First-principles data

Ca3GeSe4 [Pmmm] | MACE-MPA-0 (machine-learned potential) | G_VRH: 31.78 GPa | isotropic Young's modulus in the Voigt–Reuss–Hill (VRH) scheme: 78.74 GPa | νH: 0.239 | vL (polycrystal): 4.761 km/s | polycrystalline shear wave velocity: 2.788 km/s | Debye temperature derived from elastic moduli: 311.4 K
rock-salt InN | PET-OMat-S (machine-learned potential) | G_VRH: 90.38 GPa | isotropic Young's modulus in the Voigt–Reuss–Hill (VRH) scheme: 225.9 GPa | elastic constant C11: 232.4 GPa | elastic constant C12: 109.2 GPa | elastic constant C44: 116.9 GPa | νH: 0.249
Ni2CdZnO4 [Cm] | MACE-MPA-0 (machine-learned potential) (remark: not the ground state; doubtful: it relaxed to a cell whose proportions differ from the given one's by over 8%) | G_VRH: 26.73 GPa | isotropic Young's modulus in the Voigt–Reuss–Hill (VRH) scheme: 74.56 GPa | νH: 0.395 | vL (polycrystal): 5.141 km/s | polycrystalline shear wave velocity: 2.144 km/s | Debye temperature derived from elastic moduli: 308.5 K
Zr3Hf3N8 [Imm2, No. 44] | DFT-PBE | G_VRH: 89.86 GPa | isotropic Young's modulus in the Voigt–Reuss–Hill (VRH) scheme: 235.8 GPa | νH: 0.312 | vL (polycrystal): 6.391 km/s | polycrystalline shear wave velocity: 3.340 km/s
Ag2Hg [P63/mmc] | PET-OMAD-S (machine-learned potential) | G_VRH: 14.53 GPa | isotropic Young's modulus in the Voigt–Reuss–Hill (VRH) scheme: 41.47 GPa | ΔE relative to P6/mmm: -36.71 meV atom⁻¹ | νH: 0.427 | vL (polycrystal): 3.009 km/s | polycrystalline shear wave velocity: 1.072 km/s
YScInN3 [P3m1, No. 156] | MACE-MPA-0 (machine-learned potential) | G_VRH: 95.35 GPa | isotropic Young's modulus in the Voigt–Reuss–Hill (VRH) scheme: 239.2 GPa | elastic constant C11: 326.1 GPa | elastic constant C12: 106.3 GPa | elastic constant C13: 80.55 GPa | elastic constant C33: 281.2 GPa
InGaAlAs3 [P3m1, No. 156] | DFT-PBEsol | G_VRH: 34.29 GPa | isotropic Young's modulus in the Voigt–Reuss–Hill (VRH) scheme: 87.37 GPa | elastic constant C11: 115.8 GPa | elastic constant C12: 41.77 GPa | elastic constant C13: 34.40 GPa | elastic constant C33: 127.2 GPa
cubic BaPbO3 [Pm-3m, No. 221] | SevenNet-0 (machine-learned potential) | G_VRH: 61.45 GPa | isotropic Young's modulus in the Voigt–Reuss–Hill (VRH) scheme: 152.3 GPa | elastic constant C11: 204.0 GPa | elastic constant C12: 44.27 GPa | elastic constant C44: 51.50 GPa
zinc-blende MgO | DFT-PBEsol | G_VRH: 46.23 GPa | isotropic Young's modulus in the Voigt–Reuss–Hill (VRH) scheme: 123.1 GPa | elastic constant C11: 147.9 GPa | elastic constant C12: 108.9 GPa | elastic constant C44: 81.34 GPa [expt.: MgO (Fm-3m): shear modulus = 131 GPa, Young's modulus = 332 GPa (polycrystal)]
zinc-blende SiGe [F-43m] | DFT-PBEsol | G_VRH: 56.27 GPa | isotropic Young's modulus in the Voigt–Reuss–Hill (VRH) scheme: 137.3 GPa | elastic constant C11: 137.7 GPa | elastic constant C12: 53.57 GPa | elastic constant C44: 68.39 GPa
HfZr2TiN4 [Imm2] | PET-MAD-S 1.6 (machine-learned potential) | G_VRH: 171.3 GPa | isotropic Young's modulus in the Voigt–Reuss–Hill (VRH) scheme: 413.9 GPa | νH: 0.208 | vL (polycrystal): 7.377 km/s | polycrystalline shear wave velocity: 4.480 km/s | Debye temperature derived from elastic moduli: 656.7 K
HfV3O8 [Pmmm, No. 47] | PET-OMat-S (machine-learned potential) | G_VRH: 105.1 GPa | isotropic Young's modulus in the Voigt–Reuss–Hill (VRH) scheme: 272.0 GPa | νH: 0.294 | vL (polycrystal): 7.882 km/s | polycrystalline shear wave velocity: 4.255 km/s | Debye temperature derived from elastic moduli: 636.7 K
CoNi2Fe [I-4m2, No. 119] | PET-OMat-S (machine-learned potential) | G_VRH: 85.63 GPa | isotropic Young's modulus in the Voigt–Reuss–Hill (VRH) scheme: 221.6 GPa | elastic constant C11: 244.4 GPa | elastic constant C12: 137.0 GPa | elastic constant C13: 153.9 GPa | elastic constant C33: 234.6 GPa
Ru [Fm-3m] | PET-MAD-S 1.6 (machine-learned potential) | G_VRH: 152.9 GPa | isotropic Young's modulus in the Voigt–Reuss–Hill (VRH) scheme: 382.2 GPa | elastic constant C11: 381.2 GPa | elastic constant C12: 191.8 GPa | elastic constant C44: 210.7 GPa | νH: 0.250 [expt.: Ru (P63/mmc): shear modulus = 172.6 GPa, Young's modulus = 412 GPa (approximate); Ru (hcp, P63/mmc): Poisson's ratio = 0.25]
YYbAl2O6 [P-3m1, No. 164] | SevenNet-0 (machine-learned potential) | G_VRH: 51.44 GPa | isotropic Young's modulus in the Voigt–Reuss–Hill (VRH) scheme: 138.0 GPa | elastic constant C11: 187.8 GPa | elastic constant C12: 105.3 GPa | elastic constant C13: 122.5 GPa | elastic constant C33: 248.8 GPa
BiTaF8 [Cmmm, No. 65] | PET-MAD-S 1.6+D3(BJ) (machine-learned potential) | G_VRH: 18.70 GPa | isotropic Young's modulus in the Voigt–Reuss–Hill (VRH) scheme: 50.30 GPa | νH: 0.345
rock-salt PbSe [Fm-3m, No. 225] | CHGNet 0.3.0 (machine-learned potential) | G_VRH: 4.21 GPa | isotropic Young's modulus in the Voigt–Reuss–Hill (VRH) scheme: 12.13 GPa | elastic constant C11: 41.32 GPa | elastic constant C12: 30.90 GPa | elastic constant C44: 3.65 GPa | νH: 0.441 [expt.: shear modulus = 25.3 GPa (rock salt, ultrasonic sound velocity), Young's modulus = 65.2 GPa (300 K, from measured sound speeds, ultrasonic pulse-echo), C11 = 123.7 GPa (rock salt, 298 K), C12 = 19 GPa (300 K), C44 = 15.9 GPa (rock salt, 298 K), Poisson's ratio = 0.29 (300 K, from measured sound speeds, ultrasonic pulse-echo)]
AlGa2N3 [Imm2, No. 44], under 8 GPa pressure | DFT-r2SCAN | G_VRH: 118.0 GPa | isotropic Young's modulus in the Voigt–Reuss–Hill (VRH) scheme: 302.6 GPa | νH: 0.282 | vL (polycrystal): 8.488 km/s | polycrystalline shear wave velocity: 4.673 km/s
SnSi3C4 [P-43m] | PET-MAD-S 1.6 (machine-learned potential) | G_VRH: 156.7 GPa | isotropic Young's modulus in the Voigt–Reuss–Hill (VRH) scheme: 369.1 GPa | elastic constant C11: 332.7 GPa | elastic constant C12: 120.3 GPa | elastic constant C44: 203.3 GPa | νH: 0.178
B4P3N [P-43m] | SevenNet-l3i5 (machine-learned potential) | G_VRH: 125.0 GPa | isotropic Young's modulus in the Voigt–Reuss–Hill (VRH) scheme: 296.7 GPa | elastic constant C11: 271.3 GPa | elastic constant C12: 101.3 GPa | elastic constant C44: 161.8 GPa | νH: 0.187
InTe [Immm, No. 71] | DFT-PBEsol (remark: doubtful) | G_VRH: 25.07 GPa | isotropic Young's modulus in the Voigt–Reuss–Hill (VRH) scheme: 64.28 GPa | νH: 0.282 | vL (polycrystal): 3.451 km/s | polycrystalline shear wave velocity: 1.902 km/s | Debye temperature derived from elastic moduli: 205.3 K [expt.: InTe (I4/mcm): Debye temperature = 169 K (single crystal, calorimetric, T^3 term of the specific heat)]
In2ClBr [R-3m] | WC | G_VRH: 5.93 GPa | isotropic Young's modulus in the Voigt–Reuss–Hill (VRH) scheme: 16.43 GPa | elastic constant C11: 32.85 GPa | elastic constant C12: 16.65 GPa | elastic constant C13: 22.45 GPa
HfWO4 [Pc, No. 7] | PET-MAD-S 1.6 (machine-learned potential) | G_VRH: 90.78 GPa | isotropic Young's modulus in the Voigt–Reuss–Hill (VRH) scheme: 240.2 GPa | νH: 0.323 | vL (polycrystal): 5.673 km/s | polycrystalline shear wave velocity: 2.902 km/s | Debye temperature derived from elastic moduli: 435.9 K
InGa3Te4 [P3m1] | PET-OMAD-S+D3(BJ) (machine-learned potential) | G_VRH: 19.33 GPa | isotropic Young's modulus in the Voigt–Reuss–Hill (VRH) scheme: 48.73 GPa | elastic constant C11: 68.66 GPa | elastic constant C12: 24.53 GPa | elastic constant C13: 16.99 GPa | elastic constant C33: 54.57 GPa
HgZn3Te4 [P3m1, No. 156] | SevenNet-l3i5+D3(BJ) (machine-learned potential) | G_VRH: 14.76 GPa | isotropic Young's modulus in the Voigt–Reuss–Hill (VRH) scheme: 39.99 GPa | elastic constant C11: 63.81 GPa | elastic constant C12: 39.46 GPa | elastic constant C13: 29.56 GPa | elastic constant C33: 90.60 GPa
CdZnSSe [Pmm2] | PET-MAD-S 1.6 (machine-learned potential) | G_VRH: 22.53 GPa | isotropic Young's modulus in the Voigt–Reuss–Hill (VRH) scheme: 60.09 GPa | νH: 0.334 | vL (polycrystal): 4.243 km/s | polycrystalline shear wave velocity: 2.120 km/s | Debye temperature derived from elastic moduli: 245.8 K
WFe2B3 [C2/m, No. 12] | SevenNet-l3i5 (machine-learned potential) | G_VRH: 112.8 GPa | isotropic Young's modulus in the Voigt–Reuss–Hill (VRH) scheme: 299.0 GPa | energy relative to the ordered Amm2 structure: 23.39 meV atom⁻¹
Sc3TiN4 [Pm-3m, No. 221] | SevenNet-0 (machine-learned potential) | G_VRH: 100.4 GPa | isotropic Young's modulus in the Voigt–Reuss–Hill (VRH) scheme: 259.2 GPa | elastic constant C11: 360.0 GPa | elastic constant C12: 130.7 GPa | elastic constant C44: 91.81 GPa
La2Mn3Ir3Ge4 [P2/m] | MACE-MPA-0 (machine-learned potential) | G_VRH: 57.28 GPa | isotropic Young's modulus in the Voigt–Reuss–Hill (VRH) scheme: 146.9 GPa
rock-salt SnSe | DFT-PBEsol | G_VRH: 30.07 GPa | isotropic Young's modulus in the Voigt–Reuss–Hill (VRH) scheme: 76.43 GPa | elastic constant C11: 145.4 GPa | elastic constant C12: 10.70 GPa | elastic constant C44: 16.32 GPa | νH: 0.271 [expt.: SnSe (Pnma): Young's modulus = 26.4 GPa (ultrasonic pulse echo); SnSe (α, Pnma): shear modulus = 16 GPa, Poisson's ratio = 0.22]
PbGe9 [Imm2, No. 44] | PET-OMat-S (machine-learned potential) | G_VRH: 33.86 GPa | isotropic Young's modulus in the Voigt–Reuss–Hill (VRH) scheme: 83.02 GPa
MoMnAl [I4mm, No. 107] | PET-OMat-S (machine-learned potential) | G_VRH: 102.9 GPa | isotropic Young's modulus in the Voigt–Reuss–Hill (VRH) scheme: 262.0 GPa | elastic constant C11: 321.6 GPa | elastic constant C12: 136.7 GPa | elastic constant C13: 137.2 GPa | elastic constant C33: 273.2 GPa